Calculated properties

| compound | symmetry | case | method | calculated Eg (direct) [eV] | measured |
|---|---|---|---|---|---|
| HP-bismuth trioxide | - | +1.6% biaxial strain in the (10-10) plane | LDA | 1.636 | unstrained Bi2O3 (β, tetragonal, P-421c): band gap = 2.58 eV |
| monoclinic magnesium metagermanate | C2/m | - | LDA | 2.927 | MgGeO3 (Pbca): optical gap = 5.68 eV (polycrystal, 295 K, diffuse reflectance) |
| Sr2OTe | P4/nmm | - | optB88-vdW | 1.975 | - |
| triclinic ZnIn₃AsTe₄ | P1 | - | HSEsol | 1.335 | - |